Calculated properties

r2SCAN+rVV10 predicts that Au₃InBi (space group P2₁/c) has a computed band gap of 0.0 eV.
HSE06, with the vacuum from r2SCAN predicts that a (10-10) slab of hexagonal gallium nitride has an ionisation energy by HSE06 of 6.39 eV and an electron affinity by HSE06 of 3.18 eV. Experimentally, it has an electron affinity of 4.06 eV ((10-10) face, scanning tunnelling spectroscopy in vacuum). Experimentally, GaN (P63mc) has an ionisation energy of 7.5 eV (p-type; sum of electron affinity and band gap).